* ordered Zr0.5Hf0.5O2 (R-3m): LDA calculated direct gap Eg,dir 3.612 eV
* LaYAl2O6 (Imm2), strained +3.6% in shear between [001] and [100]: HSE06@PBE calculated direct gap Eg,dir 6.140 eV
* STAS (Sr3Al3Si2TaO14): PBEsol calculated direct gap Eg,dir 4.702 eV
* AlGaO3 (R-3), +1.5% biaxial strain in the (0001) plane: HSE06@PBE calculated direct gap Eg,dir 5.551 eV [expt.: AlGaO3 (alloy, R-3c): band gap = 6.45 eV (film, XPS energy-loss onset)]